DFT results

| Crystal | Symmetry | Case | experimental value | Theory | Remark | Result |
|---|---|---|---|---|---|---|
| monoclinic Cs2Fe2Cl3I3 | Cm, no. 8 | - | - | AM05+U | doubtful | effective mass of electrons 7.67 m₀ |
| trigonal HfSiC2 | P3m1, no. 156 | - | - | DFT (PBEsol) | - | effective mass of electrons 0.34 m₀ |
| MnCoB8 | P2/m | +1.5% biaxial strain in the (001) plane | - | DFT (PBE) | - | electronic DOS in a window of about ±0.2 eV centered on the Fermi energy 0.346 states/eV per atom; spin polarisation near the Fermi level 0.45 %; maximum site-projected spin moment 0.601 μB; ΔE vs. the undeformed cell 4.666 meV/atom; mean in-plane stress σ∥ (positive = tensile) 6.949 GPa |
| chalcopyrite CuAlSe2 | - | -1.5% (001) biaxial strain | - | DFT (PBEsol) | without LO-TO splitting | maximum zone-center phonon frequency (no LO-TO splitting) 370 1/cm |
| rhombohedral TlGaSeTe | R3m, no. 160 | - | - | PET-OMat-S+D3(BJ) (machine-learned potential) | - | mean atomic volume 29.6 Å^3/atom |
| tungsten molybdenum selenide WMoSe4 | - | nanosheet, +0.5% equibiaxial in-plane strain | - | HSE06 hybrid DFT | - | electron affinity (EA) 3.58 eV |
| trigonal yttrium lanthanum aluminum oxide YLaAl2O6 | P-3m1, no. 164 | lattice fixed to that of YLuAl2O6 | - | DFT (PBE) | - | bulk elastic modulus 221 GPa |
| CuBiO2 | Immm | -2.25% biaxial strain in the (010) plane, other dimensions held | - | PET-MAD-S 1.6 (machine-learned potential) | - | ΔE vs. the undeformed cell 10.79 meV/atom; mean in-plane stress σ∥ (positive = tensile) -5.016 GPa |
| hexagonal Co-In-Ga compound Co4InGa | P-6m2, no. 187 | - | - | DFT-LDA | - | electronic DOS in a window of about ±0.2 eV centered on the Fermi energy 1.717 states/eV per atom; spin polarisation near the Fermi level -60.24 %; maximum site-projected spin moment 1.177 μB |
| tetragonal barium zirconium niobium oxide Ba2ZrNbO6 | P4/mmm, no. 123 | uniaxially strained by -2% along [100] | - | DFT (PBE) | - | electronic DOS in a window of about ±0.2 eV centered on the Fermi energy 0.233 states/eV per atom; ΔE vs. the undeformed cell 4.886 meV/atom; σ (uniaxial, tension positive) -5.709 GPa |
| GaAlO3 | R32 | - | GaAlO3 (alloy, R-3c): band gap = 6.45 eV (film, XPS energy-loss onset) | HSE06@PBE | - | calculated VBM–CBM gap 5.80 eV |
| orthorhombic Ba-Sr-Al compound BaSrAl8 | Cmmm, no. 65 | uniaxially strained by +0.8% along [100] | - | SevenNet-0 (machine-learned potential) | - | frequency of the lowest Γ-point optical mode (negative values denote imaginary frequencies) 34.67 1/cm |
| trigonal titanium oxide TiO2 | P3221, no. 154 | - | TiO2 (P42/mnm): highest zone-centre phonon = 828 cm⁻¹ (300 K, polarised Raman) | DFT (PBEsol) | without LO-TO splitting | maximum zone-center phonon frequency (no LO-TO splitting) 975 1/cm |
| W2Te3S | - | sheet, +3% biaxial strain in its plane | - | DFT-LDA | doubtful | ionization potential (IP) 5.25 eV |
| rhombohedral HfSi6C7 | R3m, no. 160 | - | - | PET-OMAD-S (machine-learned potential) | without LO-TO splitting | maximum zone-center phonon frequency (no LO-TO splitting) 893 1/cm |
| dhcp Al | P63/mmc | - | - | DFT-LDA | without LO-TO splitting | maximum zone-center phonon frequency (no LO-TO splitting) 333 1/cm |
| hexagonal sodium magnesium phosphide NaMgP | P63mc, no. 186 | +2.25% (0001) biaxial strain | - | DFT-LDA | without LO-TO splitting | maximum zone-center phonon frequency (no LO-TO splitting) 341 1/cm |
| orthorhombic Hg2GeSe4 | Aem2, no. 39 | - | - | PET-OMAD-S (machine-learned potential) | - | polycrystalline shear modulus in the Voigt-Reuss-Hill approximation 14.23 GPa; modulus of elasticity (Hill average) 37.34 GPa; Γ-point frequency of the computational cell's topmost phonon branch 265.5 1/cm; energy per atom referenced to the I-4 atomic arrangement 51.78 meV/atom; VRH Poisson's ratio 0.312; polycrystalline longitudinal sound velocity 2.691 km s⁻¹ |
| NaLiNb2O6 | R3 | +1.5% shear strain between [0001] and [11-20] | - | HSE06@PBE | - | calculated minimum vertical band gap 5.993 eV |
| Lu2Ge2O5 | P-3m1 | at 2 GPa | - | DFT (PBE) | - | hole effective mass (harmonic mean over directions) 1.579 m₀ |
| YLuTa2O8 | C2 | - | - | DFT (PBE) | doubtful | effective mass of electrons 1.52 m₀ |
| hexagonal indium copper scandium oxide InCuSc2O4 | P-6m2, no. 187 | - | - | DFT (PBE) | - | theoretical density 4.946 g/cm3; average distance from each atom to its closest neighbor 2.043 Å; a-axis length 3.218 Å; unit-cell parameter c 12.44 Å; average distance from the Sc site to its 6 nearest neighbors 2.132 Å |
| ZrNCl | - | nanosheet, +1.2% equibiaxial in-plane strain | - | revPBE | - | electron affinity (EA) 4.69 eV |
| orthorhombic Ti-Ta-Mo compound TiTaMo4 | Amm2, no. 38 | uniaxially strained by +1.6% along [001] | - | PET-OMat-S (machine-learned potential) | - | mean atomic volume 16.2 Å^3/atom |
| tetragonal Ga2S2Te | I4/mmm, no. 139 | - | - | PET-OMat-S (machine-learned potential) | - | mean atomic volume 20.5 Å^3/atom |
| trigonal Ti2S3Se | P3m1, no. 156 | - | - | PBE+D3(BJ) | doubtful | electronic DOS in a window of about ±0.2 eV centered on the Fermi energy 0.301 states/eV per atom |
| orthorhombic yttrium thallium bromide YTlBr4 | Cmmm, no. 65 | uniaxially strained by +1.5% along [001] | - | DFT-LDA | - | ΔE vs. the undeformed cell 0.608 meV/atom; σ (uniaxial, tension positive) 0.402 GPa |
| hexagonal Nb-Al compound NbAl | P-6m2, no. 187 | - | - | LDA (VWN) | - | electronic DOS in a window of about ±0.2 eV centered on the Fermi energy 0.699 states/eV per atom; Fermi-surface average of vF 4.718 10⁵ m/s |
| orthorhombic In2Ga2P3Sb | Amm2, no. 38 | +2% (010) biaxial strain | - | DFT (PBEsol) | - | ΔE vs. the undeformed cell 7.508 meV/atom; mean in-plane stress σ∥ (positive = tensile) 2.450 GPa |
| monoclinic Au-Cu-In-Sn compound Au2CuInSn4 | P2/m, no. 10 | - | - | r2SCAN meta-GGA | - | mean atomic volume 23.6 Å^3/atom |
| orthorhombic tin silicide SnSi3 | Fmm2, no. 42 | strained +1.8% in shear between [100] and [001] | - | DFT-LDA | - | ΔE vs. the undeformed cell 1.023 meV/atom; τ_shear 0.766 GPa |
| trigonal indium scandium nitride InScN2 | P3m1, no. 156 | - | - | DFT (PBEsol) | doubtful | mean clamped-ion dielectric constant 7.288 |